Calculated properties

Calculations on AlKTe2 (I4/mcm) with GW (G₀W₀@r2SCAN) yield a calculated bandgap energy of 3.08 eV.
With hybrid DFT (HSE06), we obtain for VZrO2Cl2 (Pmm2) a calculated bandgap energy of 2.13 eV.
With hybrid DFT (HSE06), we obtain for CaZr2TeO8 (Cmmm) a calculated bandgap energy of 3.94 eV.
Calculations on YIn4Br7 (C2/m) with hybrid DFT (HSE06) yield a calculated bandgap energy of 2.60 eV.
Calculations on GaNaRb2O3 (C2/m) with hybrid DFT (HSE06) yield a calculated bandgap energy of 4.26 eV.
With hybrid DFT (HSE06), we obtain for NpCu2Sb2O4Se2 (C2/m) a calculated bandgap energy of 1.31 eV.
Calculations on MoMgLiF6 (P-31c) with hybrid DFT (HSE06) yield a calculated bandgap energy of 4.63 eV.
Calculations on V2Zn4O9 (P2_1) with hybrid DFT (HSE06) yield a calculated bandgap energy of 3.99 eV.
Calculations on SnInTlBr6 (P312) with hybrid DFT (HSE06) yield a calculated bandgap energy of 2.51 eV.
Calculations on Fe4NiMgO8 (C2/m) with GW (G₀W₀@r2SCAN) yield a calculated bandgap energy of 1.97 eV. When Fe4NiMgO8 (alloy, Fd-3m) is measured, the band gap is 1.85 eV (nanostructure, diffuse reflectance).
Calculations on thallium cadmium trifluoride (TlCdF3) (R3c) with hybrid DFT (HSE06) yield a calculated bandgap energy of 5.15 eV.
Calculations on RbCu2TaSe4 (Ama2) with hybrid DFT (HSE06) yield a calculated bandgap energy of 2.59 eV.
With hybrid DFT (HSE06), we obtain for Sr3Rh2Pd2As4 (P-3m1) a calculated bandgap energy of 0.00 eV.
With r2SCAN+rVV10, we obtain for Pu3RbBr8 (Pm-3m) a calculated bandgap energy of 0.00 eV.
Calculations on C22H22Cl2CuN2O8S2 (P-1) with hybrid DFT (HSE06) yield a calculated bandgap energy of 3.02 eV.
Calculations on Cd3Ag2P10 (R3m) with DFT (r2SCAN) yield a calculated bandgap energy of 1.19 eV.
Calculations on SrRb2CsCl5 (Immm) with r2SCAN+rVV10 yield a calculated bandgap energy of 5.07 eV.
Calculations on ZnHo2BaO5 (Pnma) with hybrid DFT (HSE06) (remark: 4f levels left out) yield a calculated bandgap energy of 4.68 eV.
Calculations on LaCuMg2Se4 (Cmcm) with hybrid DFT (HSE06) yield a calculated bandgap energy of 1.70 eV.
Calculations on C13H12N2O5 (P-1) with hybrid DFT (HSE06) yield a calculated bandgap energy of 2.26 eV.
With hybrid DFT (HSE06), we obtain for Ta3ULi2N6 (C2/m) a calculated bandgap energy of 0.00 eV.
With hybrid DFT (HSE06), we obtain for YAu2(SO4)4 (C2/m) a calculated bandgap energy of 1.98 eV.
Calculations on Ag2Pd5Mn (I4/mmm) with DFT (r2SCAN) yield a calculated bandgap energy of 0.00 eV.
Calculations on C10H10N4O6 (Fdd2) with hybrid DFT (HSE06) yield a calculated bandgap energy of 3.39 eV.